Calculated properties

TiReGe in P$\bar{6}$2m, +2% uniaxial strain along [11-20] by rSCAN → calculated energy band gap 0.00 eV
K$_{3}$TaNb$_{2}$O$_{9}$ in Cmmm, -1% uniaxial strain along [010] by DFT-PBEsol → m$_{e}$* 0.38 m0
Hf$_{4}$ZrCN$_{4}$ in R3m, +2% biaxial strain in the (0001) plane by DFT-PBE → out-of-plane strain normal to (0001) -1.449 %
RbCs$_{3}$BrICl$_{2}$ in P4/mmm by DFT-PBEsol → cell parameter a 7.183 Å, lattice parameter c 7.058 Å, density 3.475 g/cm^3, mean nearest-neighbour (NN) spacing 3.529 Å
marcasite-type OsAs$_{2}$ by WC → volume per atom 16.9 A^3/atom; vs experiment: volume 16.82 Å³/atom (diffraction)
TiSiO4 in Cmmm by DFT (LDA) → hole effective mass (harmonic mean over directions) 1.864 m0
InGa$_{2}$AlO$_{6}$ in R3 by DFT-PBE → hole effective mass (harmonic mean over directions) 1.681 m0
Nd$_{2}$CuO$_{4}$ in I4/mmm, +4.5% uniaxial strain along [100], other dimensions held by DFT-PBEsol → mean nearest-neighbour (NN) spacing 2.163 Å, minimum first-shell distance around Nd 2.304 Å, longest Nd bond length in the first coordination shell 2.353 Å
FeNb$_{2}$VO$_{8}$ in Imm2 by PBE+U → E$_{form}$ -2.65 eV per atom
YSc2InN4 in P2/m by DFT-PBEsol → lowest ω$_{opt}$(Γ) (< 0 if imaginary) 114.2 cm^-1
Ce$_{3}$HfO$_{8}$ in P4/mmm by PBE+U+D3(BJ)-ATM → volume per atom 12.8 A^3/atom
ordered Sc$_{0.8}$In$_{0.2}$N in R$\bar{3}$m, +1.5% biaxial strain in the (0001) plane by DFT-PBEsol → out-of-plane strain normal to (0001) -0.737 %
GeSi$_{6}$C$_{7}$ in R3m by DFT-PBEsol → volume per atom 10.6 A^3/atom
β-tridymite SiO2 in P63/mmc, +0.8% biaxial strain in the (10-10) plane by DFT (r2SCAN) → average in-plane stress (tensile positive) 1.966 GPa
ReCuPt$_{4}$Ga$_{2}$ in R$\bar{3}$m by WC (remark: doubtful) → maximum site-projected spin moment 0.741 μB
ReMoO6 in P4/mmm by r²SCAN+rVV10 (remark: doubtful: the cells may differ in a second way, such as a distortion that only some of them made, so their differences needn't come from the stated change) → volume per atom 13.3 A^3/atom
PbB$_{2}$CGe in Ima2, at 3 GPa by DFT-PBEsol → longest Ge bond length in the first coordination shell 2.195 Å, relative volume change -4.232 %
ordered Mg$_{0.4}$Zn$_{0.6}$O in Imm2, +3% biaxial strain in the (010) plane by HSE06@PBE → calculated direct band gap 3.112 eV; vs experiment: Mg0.4Zn0.6O (alloy, wurtzite, P63mc): optical gap 4.35 eV (film, 298 K, approximate, excitonic absorption edge, barrier layers, optical transmittance)
NiAs-type PtBi in P63/mmc, at 3 GPa by DFT-PBEsol → cell parameter a 4.327 Å, lattice parameter c 5.456 Å, density 15.17 g/cm^3, mean nearest-neighbour (NN) spacing 2.787 Å, minimum first-shell distance around Bi 2.846 Å, longest Bi bond length in the first coordination shell 2.846 Å; vs experiment: PtBi (NiAs type, P63/mmc) at ambient pressure: a = 4.315, c = 5.49 Å
LaPbAlHfO$_{6}$ in F$\bar{4}$3m by DFT (r2SCAN) → density 8.711 g/cm^3, mean nearest-neighbour (NN) spacing 2.093 Å, cell parameter a 7.904 Å, average distance from the Hf site to its 6 nearest neighbors 2.054 Å
Ti2TaAl3 in Pmmm by DFT-PBEsol → cell parameter a 2.810 Å, b-axis lattice constant 4.056 Å, lattice parameter c 8.397 Å, density 6.204 g/cm^3, mean nearest-neighbour (NN) spacing 2.790 Å, minimum first-shell distance around Ta 2.790 Å
Y$_{2}$ScInN$_{4}$ in P2/m, -2.4% biaxial strain in the (001) plane by DFT (LDA) → volume per atom 12.4 A^3/atom
Hf$_{2}$TaNbC$_{4}$ in I4/mmm by DFT-PBE → E$_{form}$ -0.84 eV per atom
TaMoW2 in Pmmm by WC → volume per atom 16.1 A^3/atom
LiYPCl in R3m, +0.75% biaxial strain in the (0001) plane by PET-MAD-S 1.6+D3(BJ) (machine-learned potential) → volume per atom 21.9 A^3/atom
ScCo$_{4}$Si in P$\bar{6}$m2 by MACE-MPA-0 (machine-learned potential) → elastic stiffness coefficient c$_{44}$ 67.16 GPa, Hill-averaged Poisson ratio 0.320, aggregate compressional wave velocity V$_{P}$ 6.146 km/s, shear sound speed (polycrystalline) 3.162 km/s, Debye temperature (elastic) 448.5 K
FeCo$_{2}$Pd in Pmmm by DFT (LDA) → net spin moment 1.54 μB per atom
Sc$_{2}$InN$_{3}$ in P$\bar{3}$m1, +2% biaxial strain in the (0001) plane by r²SCAN+D3(BJ) → volume per atom 12.0 A^3/atom
Y$_{2}$AuO$_{4}$ in I4/mmm by MACE-MPA-0 (machine-learned potential) → E$_{form}$ -2.51 eV per atom
PbSn$_{4}$Se$_{5}$ in I4/mmm, +2.25% uniaxial strain along [100] by DFT-PBEsol → elastic strain energy 2.115 meV/atom, uniaxial stress σ (positive in tension) 1.090 GPa
Bi$_{2}$Se$_{3}$, 2D form by revPBE+D3 → valence band maximum below the vacuum level 5.82 eV
PdPt$_{3}$SiGe$_{3}$ in Pm, +1.6% biaxial strain in the (010) plane, other dimensions held by DFT-PBEsol → mean nearest-neighbour (NN) spacing 2.487 Å, minimum first-shell distance around Pd 2.509 Å, longest Pd bond length in the first coordination shell 3.054 Å